DFT results

TiCrC2 (space group #160), on the lattice of TiMoC2 by r2SCAN meta-GGA → theoretical E_gap 0.00 eV
cubic BaF2, +0.8% biaxial strain in the (110) plane by evGW@r²SCAN → theoretical E_gap 10.93 eV [observed: unstrained BaF2 (Fm-3m): band gap 10.5 eV]
AsOF (space group #9) by optB86b-vdW → theoretical E_gap 3.88 eV
ordered Mg0.75Zn0.25Se (space group #166) by r2SCAN meta-GGA → theoretical E_gap 1.40 eV